| compound | space group | case | theory | remark | result | measured |
|---|---|---|---|---|---|---|
| monoclinic potassium copper gallium selenide K2CuGa3Se6 | C2/c | - | rVV10 | - | lattice constant a 11.190 Å; lattice constant b 11.210 Å; lattice constant c 20.904 Å; cell angle β 97.74 degrees | - |
| Sn2P2S6 | Pc | - | HSE06 hybrid DFT | it relaxed far from the starting structure | calculated band gap 2.92 eV | - |
| filled skutterudite Fe4CeP12 | - | structure relaxed at the r²SCAN level | LAK | - | calculated least direct gap 0.62 eV | band gap = 0.15 eV (optical spectroscopy) |
| livingstonite (HgSb4S8) | - | - | DFT-LDA | - | formation energy -0.28 eV per atom | - |
| tetragonal FeBaSi4O10 | P4/ncc | - | MS2, Reuss's bound, as under hydrostatic pressure | - | bulk modulus 82 GPa | bulk modulus = 62 GPa (gillespite I (tetragonal), single crystal, isothermal, static compression) |
| Pd2Si | P-62m | - | r2SCAN+D3 | - | formation energy -0.71 eV per atom | formation enthalpy = -240 kJ/mol (298 K) |
| Ni3Sn-type Al3La | P63/mmc | - | LAK | - | lattice constant a 6.798 Å; lattice constant c 4.572 Å | a = 6.667, c = 4.616 Å (Ni3Sn type, X-ray powder diffraction) |
| Fe2B2O5 | P-1 | - | DFT (PBE) | in its own antiferromagnetic order | net magnetic moment 0.00 μB per atom | - |